First-principles data

GFN1-xTB (tight binding) run on SiC [P-6m2], -1.5% biaxial strain in the (0001) plane (remark: doubtful: it relaxed to a cell whose proportions differ from the given one's by over 8%) finished: E_strained − E_unstrained = 14.71 meV atom⁻¹, mean in-plane stress (negative in compression) = -10.23 GPa
DFT (PBE) run on tungsten silicide (WSi) [Pm-3m] finished: mean density of states in a window of roughly ±0.2 eV centred on EF = 1.097 states/eV per atom, mean Fermi speed = 4.547 10⁵ m/s
r2SCAN meta-GGA run on B2 AlCo [Pm-3m] finished: incompressibility = 198 GPa [measured: bulk modulus = 162 GPa (CsCl type)]
DFT (PBEsol) run on hafnium tantalum carbide (Hf2TaC3) [P-3m1] finished: electrical resistivity at 300 K = 18 micro-ohm cm
PBE+D3 run on zinc-blende InP, -1.5% uniaxial strain along [001] finished: orientationally averaged effective hole mass (harmonic average) = 0.117 mₑ, E_strained − E_unstrained = 0.940 meV atom⁻¹, tension-positive uniaxial stress = -0.757 GPa [measured: unstrained InP (F-43m): hole mass = 0.56 m_e (300 K)]
DFT (PBEsol) run on zinc-blende BAs finished: lattice thermal conductivity at 300 K, averaged over x, y and z = 1182 W/(m K), average lattice thermal conductivity of the isotopically pure crystal at 300 K = 1356 W/(m K) [measured: thermal conductivity = 1200 W/(m K) (300 K)]
DFT (PBE) run on hcp Cd [P63/mmc], +1.6% uniaxial strain along [0001], other dimensions held finished: mean density of states in a window of roughly ±0.2 eV centred on EF = 0.250 states/eV per atom, mean Fermi speed = 13.39 10⁵ m/s, orientationally averaged unscreened plasma frequency = 7.728 eV, ħω_p,ab = 7.686 eV, unscreened plasma frequency along c = 7.810 eV, directionally averaged resistivity–mean free path product = 12.28 10⁻¹⁶ Ω m²
HSE06@PBE run on Li3Sb [Fm-3m], -0.8% uniaxial strain along [110] finished: computed E_gap = 1.2 eV [measured: unstrained Li3Sb (β, Fm-3m): band gap = 1.25 eV]
r2SCAN meta-GGA run on WNbCN [P3m1] finished: ρλ product along [001] = 74.42 10⁻¹⁶ Ω m²
PET-OMAD-S (machine-learned potential) run on hafnium titanium nitride (HfTiN2) [P-6m2] finished: volume = 10 Å³ per atom
r2SCAN meta-GGA run on TiLi2Al intermetallic [Fm-3m] (remark: without LO-TO splitting) finished: ω_max(Γ) = 478 cm⁻¹
PET-OMAD-S (machine-learned potential) run on Cs3NaI4 [Pm-3m] finished: GH = 4.58 GPa, Hill Young's modulus EH = 12.01 GPa, maximum phonon frequency at Γ (simulation cell) = 76.70 cm⁻¹, νH = 0.310, polycrystalline longitudinal sound velocity = 2.108 km/s, polycrystalline shear wave velocity = 1.107 km/s
DFT-LDA run on AlTi2C MAX phase, +3% biaxial strain in the (0001) plane, other dimensions held finished: mean density of states in a window of roughly ±0.2 eV centred on EF = 0.332 states/eV per atom
r2SCAN meta-GGA run on IrRhAg2 intermetallic [P3m1] finished: formation energy = 0.2 eV atom⁻¹
DFT-LDA run on B1 TaC, at 2.5 GPa finished: mean density of states in a window of roughly ±0.2 eV centred on EF = 0.308 states/eV per atom, mean Fermi speed = 9.687 10⁵ m/s, GH = 240.0 GPa, Hill Young's modulus EH = 591.9 GPa, C11 = 829.5 GPa, C12 = 140.2 GPa [measured: TaC (B1, Fm-3m) at ambient pressure: C11 = 550 GPa (single crystal, neutron data), C12 = 150 GPa (single crystal, neutron data); TaC (Fm-3m) at ambient pressure: shear modulus = 216 GPa (room-temperature experiment of Brown et al. 1966), Young's modulus = 537 GPa (room-temperature experiment of Brown et al. 1966)]
WC run on B3 BeSe finished: orientationally averaged effective hole mass (harmonic average) = 0.352 mₑ
r2SCAN meta-GGA run on lanthanum boride (LaB6) [Pm-3m], at 2.5 GPa finished: electrical resistivity at 300 K = 7 micro-ohm cm [measured: LaB6 (CaB6 type, Pm-3m) at ambient pressure: resistivity = 15 μΩ cm]
DFT-LDA run on indium gallium nitride (InGaN2) [P-4m2] finished: computed direct band gap = 0.390 eV [measured: In0.5Ga0.5N (alloy, wurtzite, P63mc): band gap = 1.75 eV (film, 295 K, optical absorption)]
SCAN run on Ga4SbP3 [P-43m] finished: computed E_gap = 0.6 eV
DFT (PBEsol) run on rutile ZnF2 [P42/mnm] (remark: doubtful) finished: volume = 12 Å³ per atom [measured: volume = 11.55 Å³/atom (diffraction)]
DFT (PBEsol) run on Hf2CO [P-3m1] finished: electrical resistivity at 300 K = 43 micro-ohm cm
r2SCAN meta-GGA run on tetragonal HfH2, -0.8% biaxial strain in the (001) plane finished: ρph(300 K) in the ab plane = 14.69 micro-ohm cm, 300 K lattice-scattering resistivity along c = 15.02 micro-ohm cm, electron-phonon interaction constant lambda = 0.249, average distance an electron travels between collisions at 300 K = 13.63 nm
DFT (PBEsol) run on zinc-blende AlP, -0.8% biaxial strain in the (110) plane finished: volume = 20 Å³ per atom
revTPSS run on zinc-blende MgSe finished: computed E_gap = 2.9 eV [measured: band gap = 4.05 eV (zinc blende, 300 K)]
DFT-LDA run on Ag3In intermetallic [Pmm2] (remark: without LO-TO splitting) finished: ω_max(Γ) = 188 cm⁻¹
DFT-LDA run on LiMgPdSn intermetallic [F-43m] finished: volume = 16 Å³ per atom [measured: volume = 16.54 Å³/atom (diffraction)]
MACE-MPA-0 (machine-learned potential) run on MoRu2Al [Fm-3m] finished: incompressibility = 272 GPa
PET-MAD-S 1.6 (machine-learned potential) run on ringwoodite (Mg2SiO4), +0.8% biaxial strain in the (001) plane finished: lattice thermal conductivity at 300 K, averaged over x, y and z = 25.42 W/(m K), phonon thermal conductivity perpendicular to the c-axis at 300 K = 24.58 W/(m K), lattice thermal conductivity κL along c at 300 K = 27.10 W/(m K), average lattice thermal conductivity of the isotopically pure crystal at 300 K = 26.09 W/(m K) [measured: unstrained Mg2SiO4 (forsterite, Pnma): thermal conductivity = 5.1 W/(m K) (average value), thermal conductivity = 5.13 W/(m K) (295 K)]
DFT (PBEsol) run on BaLi5 intermetallic [P6/mmm] finished: crystal density = 1.694 g/cc, ⟨dNN⟩ = 3.144 angstrom, lattice parameter a = 6.323 angstrom, unit cell dimension c = 4.870 angstrom, average first-shell bond length around the Li site = 3.082 angstrom
DFT (PBEsol) run on Pd3Cu3Sn2 intermetallic [P-6m2], on the lattice of Ni3Cu3Sn2 finished: ρph(300 K) in the ab plane = 9.943 micro-ohm cm, 300 K lattice-scattering resistivity along c = 4.855 micro-ohm cm, electron-phonon interaction constant lambda = 0.220, average distance an electron travels between collisions at 300 K = 14.98 nm
PET-OMAD-S (machine-learned potential) run on barium lead selenide (Ba3PbSe4) [Pm-3m] (remark: doubtful: the cell and its end members may not have kept one structure) finished: ΔH_mix relative to BaSe (Fm-3m) and PbSe (Fm-3m) = 13.25 meV atom⁻¹
DFT-LDA run on 2H-SnS2 [P-3m1], -2% biaxial strain in the (0001) plane finished: orientationally averaged effective hole mass (harmonic average) = 0.527 mₑ